Ga3Sc2Y3O12 garnet was studied in r2SCAN, where its incompressibility equals 164 GPa.
Ga4HgP4Se (space group R3m) (temperature: 300) was studied in HSE06, where its κ_L along the highest-κ_L direction (BTE, HSE06, 300 K) equals 7.73 W m⁻¹ K⁻¹, its isotropic average of κ_l at room temperature in the absence of isotopic disorder (HSE06 Boltzmann transport calculation) equals 5.84 W m⁻¹ K⁻¹, its fraction of the scattering of heat-carrying phonons arising from four-phonon (4ph) processes in an HSE06 Boltzmann transport calculation at room temperature equals 15.2 %, its HSE06 BTE mean free path Λ_50 at 50% thermal conductivity accumulation at room temperature equals 30.2 nm, its lattice thermal conductivity κ_a at room temperature (Boltzmann transport, HSE06 hybrid functional) equals 7.73 W m⁻¹ K⁻¹ and its BTE-calculated LTC along the b axis at room temperature using HSE06 equals 7.73 W m⁻¹ K⁻¹.
Within ensemble Monte Carlo (on r2SCAN's valleys corrected by HSE06), Cu2BeGeS4 (space group I-42m) is found to have a relative decrease in electron velocity between the peak-velocity field and twice that field of 8 %, a maximum electron drift velocity of 0.97 10⁷ cm/s, an applied field needed to bring electrons to 90% of their highest drift velocity of 99 kV/cm, a longitudinal electron mobility (∥ E, Monte Carlo) of 240 cm2/V·s, an average electron energy at 100 kV/cm of 0.079 eV and an average electron velocity over the first 50 nm at 100 kV/cm of 0.864 10⁷ cm/s.
Within r2SCAN with the coupling to phonons, Cd4BaGe2 (space group P4_2/mnm) (spin-orbit: if heavy) is found to have a γ (r2SCAN, with SOC correction if any) of 10.87 mJ/(mol K²).
Within HSE06, Ag2CaS2 (space group P-3m1) is found to have a theoretical min. direct gap of 1.89 eV.
In5AgLa (space group P4/mmm) was studied in Meep, on r2SCAN+rVV10, where its contrast for dense lines and spaces on the mask equals 93.7 % and its two-pitch best-focus delta of the mask equals 17.5 nm.
SnRhLa3 (space group Pnma) was studied in r2SCAN, where its heat of formation equals -0.81 eV atom⁻¹.
Within r2SCAN, the (20-21) surface of Zr3GaC2 (space group P63/mmc) is found to have a γ_surf of 2.01 J/m^2.
InTe (space group R3m) was studied in HSE06+D3, where its volume per atom equals 33.9 Å^3/atom. As measured, InTe (Fm-3m) has a volume of 29.22 Å³/atom (diffraction).
OsSbTe (space group P21/c) was studied in AMSET without the carriers' screening of phonons (r2SCAN's bands fitted to HSE06's, with spin-orbit coupling), where its POP share of the total electron scattering rate at 600 K (pure crystal) equals 78 %, its AMSET peak σS² along the most favourable axis divided by σS² along the least favourable axis at equal n-type doping and 600 K equals 1.8, its (S²σ)_max along the best-performing axis (n-type, T = 600 K, AMSET) equals 29.2 μW/(cm K²), its electron conductivity σ_n at 600 K (10¹⁹ electrons/cm³, AMSET) equals 12 S/cm and its μ_e (n = 10¹⁹ cm⁻³, 600 K, AMSET) equals 7 cm2/V·s.
GdB (space group Cmcm) was studied in r2SCAN, where its volume per atom equals 19.1 Å^3/atom.
A (010)-oriented surface of ScGeSe3 (space group Cmc2_1) was studied in r2SCAN+rVV10, where its γ_surf equals 0.14 J/m^2.
Within a learned potential, harmonic, on a structure that the potential relaxed and DFT didn't, perovskite CrTlO3 is found to have a lowest Γ-point optical phonon frequency from a machine-learned potential (negative if imaginary) of 73 cm⁻¹, an ω_max(Γ) (MLIP, no LO-TO splitting) of 670 cm⁻¹, a minimum phonon frequency over cell-doubling q-points with a machine-learned interatomic potential (negative values denote imaginary frequencies) of 60 cm⁻¹, an imaginary soft-mode frequency from an ML potential (most negative value, 0 if none) of 0 cm⁻¹, a highest phonon wavenumber calculated with a machine-learning force field of 677 cm⁻¹ and a mean phonon frequency ⟨ω⟩ (MLIP) of 346 cm⁻¹.
Within r2SCAN, Er3AsS2 (space group Immm) (remark: 4f levels left out) is found to have a theoretical band gap of 0.00 eV.
Within r2SCAN, NaGeSbTe3 (space group P3m1) is found to have an incompressibility of 34 GPa.
SmPdSn (space group Pnma) was studied in r2SCAN, where its hyperbolic bandwidth equals 0.00 eV, its C* value in CIELAB colour space equals 4, its CIE 1976 lightness (L*) equals 71, its a* (CIE 1976 L*a*b*) equals 2, its b* value equals 3 and its minimum plasma frequency over polarization directions equals 3.19 eV.